DFT results

wurtzite ZnTe (P63mc); DFT-LDA; average electron effective mass: 0.09 m0; vs measured: ZnTe (F-43m): electron mass 0.13 m_e
TiZrHf2O8 (C2/m), +1.5% equibiaxial strain in (001), other strain components zero; r²SCAN (remark: doubtful); average electron effective mass: 1.28 m0
mercury(I) iodide (I4/mmm), P = 1 GPa; rev-vdW-DF2; average electron effective mass: 0.16 m0
Tl2PtF6 (P-3m1); DFT-LDA; average electron effective mass: 2.40 m0
scandium tantalate (P21), shear strain of +4.5% between the [100] and [010] directions; rev-vdW-DF2; average electron effective mass: 2.12 m0
As4Te3S3 (Cm), +2.4% equibiaxial strain in (001), other strain components zero; r2SCAN+D4 (remark: doubtful); average electron effective mass: 0.28 m0
Pb2KCsAs2 (P3m1); HSE; average electron effective mass: 0.35 m0
fluorine (Fmmm); HSE06+D3; average electron effective mass: 1.59 m0
Te2SbAsCl2 (Cm); PBEsol+D3(BJ); average electron effective mass: 0.24 m0
Zn2MgK3Sb3O12 (C2); GGA-PBEsol; average electron effective mass: 0.50 m0
C18H10Cl2O2S2 (P-1), -3.6% uniaxial strain along [100], other dimensions held; TASK (remark: doubtful); average electron effective mass: 6.94 m0
AlB4N5 (I-4), uniaxially strained by -1.5% along [001]; TPSS (remark: doubtful); average electron effective mass: 0.45 m0
C4H2N10O7 (Pc), P = 6 GPa; SOGGA11 (remark: doubtful); average electron effective mass: 4.71 m0
Cu4Sr4TeSSe4 (P-1); r²SCAN; average electron effective mass: 0.27 m0
GeBi2Te4 (R-3m); rVV10; average electron effective mass: 0.12 m0
CaRb2F2I2 (I4/mmm); PBEsol+D3; average electron effective mass: 0.34 m0
BeZnHg4S2Se4 (Cm); r²SCAN; average electron effective mass: 0.07 m0
In2AlPAs2 (P3m1), at 1.5 GPa; SCAN; average electron effective mass: 0.07 m0
B2SbAs (Cm), uniaxially strained by +3% along [100]; GGA-PBEsol; average electron effective mass: 0.29 m0
C2H8N2 (P21/c); rVV10; average electron effective mass: 0.62 m0
V2O5 (P-1); HSE06+D3 (remark: doubtful); average electron effective mass: 1.81 m0
Zr2CaSrO6 (P4/mmm); WC; average electron effective mass: 0.50 m0
Sc2In2AlN5 (R-3m), R-3m order with 25% unlike pairs; GGA-PBEsol; average electron effective mass: 0.60 m0
As2S2Se (R3m); v2-sregTM; average electron effective mass: 0.21 m0
AlCdCuS3 (Cm); r²SCAN; average electron effective mass: 0.21 m0
CdHgS2 (Pna21); r2SCAN+SOC; average electron effective mass: 0.09 m0
HgBr2 (Cmc21); r2SCAN+rVV10; average electron effective mass: 0.39 m0
RbBrCl2 (R-3m), -1% biaxial strain in the (0001) plane; GGA-PBEsol; average electron effective mass: 0.97 m0
AlCa3N3 (Cmcm); r²SCAN; average electron effective mass: 0.24 m0
Y3TaO7 (Cmcm), +2.25% shear strain between [001] and [100]; r²SCAN (remark: doubtful); average electron effective mass: 1.02 m0
In2CS (I-42d), uniaxially strained by +1.5% along [110]; r²SCAN; average electron effective mass: 0.09 m0
HfTiSnS6 (Cm); TM (remark: doubtful); average electron effective mass: 0.78 m0